{"formula": "WC-type NbN", "sg": "P-6m2", "lab value": "NbN (Fm-3m): plasma energy = 7.17 eV (film, 295 K, Drude-Lorentz fit to published optical spectra)", "xc": "PBEsol", "remark": "doubtful", "ħω_p,c [eV]": 1.415}
{"formula": "PtNi3SiGe3", "sg": "Pm", "xc": "SevenNet-0 (machine-learned potential)", "compression modulus [GPa]": 139}
{"formula": "VO2", "case": "ultrathin sheet", "xc": "r2SCAN", "electron work function [eV]": 6.72}
{"formula": "Ga4Se3S", "sg": "R3m", "case": "-0.8% biaxial strain in the (0001) plane", "xc": "PBE+D3(BJ)", "computed band-gap energy [eV]": 1.10}
{"formula": "Ga2In2AsSb3", "sg": "Pm", "case": "(100) biaxial strain, ε = -3%", "xc": "PET-OMat-S+D3(BJ) (machine-learned potential)", "atomic volume [Å3/atom]": 29.0}
{"formula": "ordered Hf0.5Zr0.5O2", "sg": "Pc", "xc": "PBE", "reciprocal of the direction-averaged inverse hole effective mass [m0]": 1.855}
{"formula": "YGa3Al4N8", "sg": "Pm", "xc": "LDA", "electron effective mass [m0]": 0.26}
{"formula": "CaTiAsCl", "sg": "Pmm2", "xc": "PBEsol", "E_f [eV atom⁻¹]": -1.00}
{"formula": "ZnO", "sg": "F-43m", "case": "(111) biaxial strain, ε = +1%", "lab value": "unstrained ZnO (hexagonal, P63mc): density = 5606 kg/m³ (293 K); unstrained ZnO (zinc-blende, F-43m): a = 4.47 Å", "xc": "PBE", "a [Å]": 4.637, "volumetric mass density [g/cm³]": 5.422, "average nearest-neighbor distance ⟨dNN⟩ [Å]": 2.005, "smallest first-neighbour distance of oxygen [Å]": 2.005, "distance from O to its farthest first-shell neighbor [Å]": 2.009, "εzz (z normal to the (111) plane) [%]": -0.809}
{"formula": "CuFe", "sg": "R-3m", "xc": "MACE-MPA-0 (machine-learned potential)", "shear modulus (VRH average) [GPa]": 49.37, "Young's modulus E in the Hill approximation [GPa]": 132.4, "stiffness matrix element C11 [GPa]": 237.0, "stiffness matrix element C12 [GPa]": 109.7, "stiffness matrix element C13 [GPa]": 71.91, "stiffness matrix element C33 [GPa]": 267.3}
{"formula": "MoNi", "sg": "R-3m", "xc": "PBEsol", "atomic volume [Å3/atom]": 13.0}
{"formula": "Zr2V3N5", "sg": "R-3m", "case": "under uniaxial strain of -2.25% in the [0001] direction, other dimensions fixed", "xc": "PBE", "average nearest-neighbor distance ⟨dNN⟩ [Å]": 2.129, "smallest first-neighbour distance of vanadium [Å]": 2.082, "distance from V to its farthest first-shell neighbor [Å]": 2.101}
{"formula": "Mo6InS8", "sg": "R-3", "case": "(0001) biaxial strain, ε = -1.5%", "xc": "PBEsol", "computed band-gap energy [eV]": 0.00}
{"formula": "AgAsNF", "sg": "R3m", "xc": "HSE06@PBE", "computed band-gap energy [eV]": 1.75}
{"formula": "rutile GeO2", "sg": "P42/mnm", "case": "+2% uniaxial strain along [100]", "xc": "MACE-MPA-0 (machine-learned potential)", "total energy per atom referenced to zero strain [meV/atom]": 2.232, "uniaxial stress (tension positive) [GPa]": 3.636}
{"formula": "Na3TaNb2O9", "sg": "P-3m1", "case": "at 15 GPa", "xc": "PBE", "atomic volume [Å3/atom]": 11.7}